## C13H16Ru (space group No. 19)
HSE06+D3 results
calculated energy gap: 4.2 eV

## SbSe2 (space group P63/mmc)
DFT (LDA) results
remark: doubtful: it includes the strain energy of another functional's geometry
ΔE (vs. C2/m phase): 181.4 meV/atom

## PtMoSi (space group No. 65)
RPA@r2SCAN results
formation enthalpy: -0.2 eV/atom

## SnHf3S5Se3 (space group No. 156)
GW (G₀W₀@r2SCAN) results
calculated energy gap: 1.4 eV

## cubic perovskite NbBaO3, pressure: 6 GPa
SCAN results
average DOS within approximately ±0.2 eV of the Fermi level: 0.246 states/eV per atom

## Pd5Cu3 (space group P4/mmm), on the lattice of Au5Cu3
DFT (r2SCAN) results
bulk elastic modulus: 90 GPa

## silicon(IV) sulfide (SiS2) (space group No. 137)
r2SCAN+D3(BJ) results
arithmetic mean of the Voigt and Reuss shear moduli: 22.68 GPa
E_VRH: 56.51 GPa
C11: 190.9 GPa
C12: -8.78 GPa
C13: 9.89 GPa

## NbLi3O8 (space group No. 121)
DFT-PBEsol results
electron effective mass m*: 0.88 m_e

## AgCu2Al (space group Pm), +2.4% uniaxial strain along [010]
EAM (force field) results
mean atomic volume: 15 Å^3/atom

## beryllium diphosphide (BeP2) (space group No. 14), +0.5% (010) biaxial strain
GLLB-SC results
remark: doubtful
electron effective mass m*: 0.49 m_e

## Pb4Co6ZrSi2 (space group No. 187)
PET-OMat-S (machine-learned potential) results
lowest zone-center optical phonon frequency (negative if imaginary): -69.76 cm⁻¹

## A15 V3Sn (space group Pm-3n), -1% biaxial strain in the (111) plane
r2SCAN-L results
remark: doubtful: the average over energy may be far from the value at the Fermi level itself, and can even change the other way
average DOS within approximately ±0.2 eV of the Fermi level: 1.498 states/eV per atom

## SnAlLaCa (space group No. 38), with the lattice vectors of CaLaGaSn
DFT (r2SCAN) results
average nearest-neighbor distance: 3.022 angstrom
⟨dNN⟩ (Al site, 2-fold coordination): 2.777 angstrom

## G-phase Al12Mn, -0.75% (001) biaxial strain
DFT-PBEsol results
average DOS within approximately ±0.4 eV of the Fermi level: 0.292 states/eV per atom
ΔE vs. the undeformed cell: 1.215 meV/atom
mean in-plane stress σ∥ (positive = tensile): -1.666 GPa

## AlB2-type tantalum diboride (space group No. 191)
MS2 results
mean atomic volume: 9 Å^3/atom
lab value: volume 8.81 Å³/atom (diffraction)

## CrZr6As2 (space group No. 189)
DFT (r2SCAN) results
formation enthalpy: -0.6 eV/atom